tetragonal CoNiSi4 (space group No. 123) was studied in PBE, where its D(E) averaged from about 0.2 eV below to about 0.2 eV above EF equals 0.198 states/eV per atom.
cubic TiNi2Sn (space group No. 225) (at p = 4 GPa) was studied in LDA (VWN)+SOC, where its D(E) averaged from about 0.2 eV below to about 0.2 eV above EF equals 0.637 states/eV per atom and its average band velocity magnitude at EF equals 3.149 10⁵ m/s.
Within LDA (VWN), cubic Na (sodium) (space group No. 229) (at p = 2 GPa) is found to have a D(E) averaged from about 0.2 eV below to about 0.2 eV above EF of 0.412 states/eV per atom, an average band velocity magnitude at EF of 11.16 10⁵ m/s, a ħω_p (directional average) of 6.572 eV and a direction-averaged resistivity scaling figure of merit (ρ0λ) of 12.34 10⁻¹⁶ Ω m². When Na (bcc, Im-3m) at ambient pressure is measured, the plasma energy is 5.71 eV (optical).
CaZn5 (space group P6/mmm) was studied in optB88-vdW, where its D(E) averaged from about 0.2 eV below to about 0.2 eV above EF equals 0.343 states/eV per atom.
Within r2SCAN, Mo (space group Im-3m) (at 2.5 GPa) is found to have a D(E) averaged from about 0.2 eV below to about 0.2 eV above EF of 0.562 states/eV per atom and an average band velocity magnitude at EF of 8.324 10⁵ m/s.
Within MS2, cubic TaMo (space group No. 221) is found to have a D(E) averaged from about 0.2 eV below to about 0.2 eV above EF of 0.587 states/eV per atom.
hexagonal CaCu5 (space group No. 191) was studied in PBEsol, where its D(E) averaged from about 0.2 eV below to about 0.2 eV above EF equals 0.434 states/eV per atom, its ħω_p (directional average) equals 6.534 eV, its ab-plane unscreened plasma frequency equals 5.690 eV, its bare c-axis plasma frequency ωp,c equals 7.958 eV, its direction-averaged resistivity scaling figure of merit (ρ0λ) equals 9.255 10⁻¹⁶ Ω m² and its ρλ figure of merit for basal-plane transport equals 11.44 10⁻¹⁶ Ω m².
ZrMoGe2 (space group R-3m) (on the lattice of ZrTaGe2) was studied in PBEsol, where its D(E) averaged from about 0.2 eV below to about 0.2 eV above EF equals 0.685 states/eV per atom, its average band velocity magnitude at EF equals 2.987 10⁵ m/s, its ħω_p (directional average) equals 3.291 eV, its ab-plane unscreened plasma frequency equals 3.660 eV, its bare c-axis plasma frequency ωp,c equals 2.386 eV and its direction-averaged resistivity scaling figure of merit (ρ0λ) equals 17.34 10⁻¹⁶ Ω m².
Within r2SCAN, alpha-tantalum (+3% biaxial (001) strain at constant perpendicular cell length) is found to have a D(E) averaged from about 0.2 eV below to about 0.2 eV above EF of 1.340 states/eV per atom, an average band velocity magnitude at EF of 5.713 10⁵ m/s, a ħω_p (directional average) of 8.218 eV, an ab-plane unscreened plasma frequency of 8.088 eV, a bare c-axis plasma frequency ωp,c of 8.471 eV and a direction-averaged resistivity scaling figure of merit (ρ0λ) of 4.653 10⁻¹⁶ Ω m². In the lab, unstrained Ta (Im-3m) shows a plasma energy of 7.2 eV (295 K, Drude fit) and a plasma energy of 6.2 eV.
Within PBE, rock-salt LuS (space group Fm-3m) (-0.75% biaxial strain in the (001) plane) is found to have a D(E) averaged from about 0.2 eV below to about 0.2 eV above EF of 0.422 states/eV per atom, an average band velocity magnitude at EF of 9.126 10⁵ m/s, an E(ε) − E(0) of 2.172 meV per atom and a ⟨σ∥⟩ (tension positive) of -2.168 GPa.
Within r2SCAN, IrO2 (space group P42/mnm) is found to have a D(E) averaged from about 0.2 eV below to about 0.2 eV above EF of 0.473 states/eV per atom, a ħω_p (directional average) of 3.893 eV, an ab-plane unscreened plasma frequency of 4.199 eV, a bare c-axis plasma frequency ωp,c of 3.194 eV, a direction-averaged resistivity scaling figure of merit (ρ0λ) of 12.07 10⁻¹⁶ Ω m² and a ρλ figure of merit for basal-plane transport of 10.82 10⁻¹⁶ Ω m².
tetragonal NbSiAs (space group No. 129) (-3.6% biaxial (001) strain at constant perpendicular cell length) was studied in PBEsol, where its D(E) averaged from about 0.2 eV below to about 0.2 eV above EF equals 0.180 states/eV per atom, its ħω_p (directional average) equals 2.412 eV, its ab-plane unscreened plasma frequency equals 2.484 eV, its bare c-axis plasma frequency ωp,c equals 2.262 eV, its direction-averaged resistivity scaling figure of merit (ρ0λ) equals 39.74 10⁻¹⁶ Ω m² and its ρλ figure of merit for basal-plane transport equals 36.39 10⁻¹⁶ Ω m².
Within PBE, CoAl3 (space group P4/mmm) is found to have a D(E) averaged from about 0.2 eV below to about 0.2 eV above EF of 0.455 states/eV per atom, an average band velocity magnitude at EF of 5.758 10⁵ m/s, a G_Hill of 28.77 GPa, an E_VRH of 79.13 GPa, a second-order elastic constant C11 of 208.2 GPa and a second-order elastic constant C12 of 70.32 GPa.
Within r2SCAN, fcc iridium ((001) plane strained biaxially by +1.5%) is found to have a D(E) averaged from about 0.2 eV below to about 0.2 eV above EF of 0.898 states/eV per atom, an average band velocity magnitude at EF of 8.051 10⁵ m/s, a ħω_p (directional average) of 10.58 eV, an ab-plane unscreened plasma frequency of 10.64 eV, a bare c-axis plasma frequency ωp,c of 10.45 eV and a direction-averaged resistivity scaling figure of merit (ρ0λ) of 3.789 10⁻¹⁶ Ω m². In the lab, Ir (Fm-3m) shows a product of resistivity and mean free path of 3.8 10⁻¹⁶ Ω m² (film, 295 K, by Fuchs' model, Fuchs-Sondheimer fit of resistivity against thickness).
RuAl (space group P3m1) (on the lattice of AgAl) was studied in PBEsol, where its D(E) averaged from about 0.2 eV below to about 0.2 eV above EF equals 0.713 states/eV per atom, its average band velocity magnitude at EF equals 3.010 10⁵ m/s, its ħω_p (directional average) equals 3.579 eV, its ab-plane unscreened plasma frequency equals 3.933 eV, its bare c-axis plasma frequency ωp,c equals 2.738 eV and its direction-averaged resistivity scaling figure of merit (ρ0λ) equals 14.12 10⁻¹⁶ Ω m².
Within LDA, tetragonal TiTa2NbN4 (space group No. 119) (at the lattice parameters of TiTa2NbC4) is found to have a D(E) averaged from about 0.2 eV below to about 0.2 eV above EF of 0.488 states/eV per atom.
Os (space group P63/mmc) was studied in r2SCAN+rVV10, where its D(E) averaged from about 0.2 eV below to about 0.2 eV above EF equals 0.566 states/eV per atom, its average band velocity magnitude at EF equals 8.173 10⁵ m/s, its G_Hill equals 279.4 GPa, its E_VRH equals 693.0 GPa, its second-order elastic constant C11 equals 799.4 GPa and its second-order elastic constant C12 equals 256.1 GPa. Measurements on it find a shear modulus of 275.2 GPa (single crystal, Hill average of measured single-crystal constants), a Young's modulus of 675.2 GPa (single crystal, Hill average of measured single-crystal constants), a C11 of 749.5 GPa (single crystal, 300 K) and a C12 of 229.9 GPa (single crystal, 300 K).
Within r2SCAN, B2 CuZn (at p = 8 GPa) is found to have a D(E) averaged from about 0.2 eV below to about 0.2 eV above EF of 0.229 states/eV per atom, an average band velocity magnitude at EF of 14.13 10⁵ m/s, a ħω_p (directional average) of 10.06 eV and a direction-averaged resistivity scaling figure of merit (ρ0λ) of 6.918 10⁻¹⁶ Ω m².
CaZn2Sb2 (space group P-3m1) (+1% biaxial strain in the (0001) plane) was studied in r2SCAN (remark: doubtful), where its D(E) averaged from about 0.2 eV below to about 0.2 eV above EF equals 0.018 states/eV per atom.
Within PBE, B2 nickel monoaluminide (space group No. 221) is found to have a D(E) averaged from about 0.2 eV below to about 0.2 eV above EF of 0.420 states/eV per atom, an average band velocity magnitude at EF of 7.331 10⁵ m/s, a G_Hill of 71.80 GPa, an E_VRH of 187.2 GPa, a second-order elastic constant C11 of 204.8 GPa and a second-order elastic constant C12 of 136.4 GPa. Experiment gives it a shear modulus of 71.5 GPa (B2, 298 K), a Young's modulus of 190 GPa, a C11 of 211.5 GPa (single crystal) and a C12 of 137 GPa.
Within RPBE, hcp Mg (space group P63/mmc) (at 8 GPa) is found to have a D(E) averaged from about 0.2 eV below to about 0.2 eV above EF of 0.356 states/eV per atom, an average band velocity magnitude at EF of 9.716 10⁵ m/s, a ħω_p (directional average) of 7.455 eV, an ab-plane unscreened plasma frequency of 7.220 eV, a bare c-axis plasma frequency ωp,c of 7.906 eV and a direction-averaged resistivity scaling figure of merit (ρ0λ) of 9.997 10⁻¹⁶ Ω m².
Within MS2, hcp cadmium (space group No. 194) (at p = 3 GPa) is found to have a D(E) averaged from about 0.2 eV below to about 0.2 eV above EF of 0.219 states/eV per atom and an average band velocity magnitude at EF of 13.94 10⁵ m/s.
Within r2SCAN, hcp rhenium (+2.4% biaxial (0001) strain at constant perpendicular cell length) is found to have a D(E) averaged from about 0.2 eV below to about 0.2 eV above EF of 0.852 states/eV per atom, an average band velocity magnitude at EF of 4.590 10⁵ m/s, an E(ε) − E(0) of 45.62 meV per atom and a ⟨σ∥⟩ (tension positive) of 19.29 GPa.
L12 ScAl3 (space group Pm-3m) was studied in r2SCAN, where its D(E) averaged from about 0.2 eV below to about 0.2 eV above EF equals 0.290 states/eV per atom, its G_Hill equals 78.08 GPa, its E_VRH equals 183.4 GPa, its second-order elastic constant C11 equals 193.7 GPa, its second-order elastic constant C12 equals 44.19 GPa and its second-order elastic constant C44 equals 80.37 GPa. As measured, ScAl3 (Pm-3m) has a shear modulus of 68 GPa and a Young's modulus of 166 GPa (L1_2, 298 K).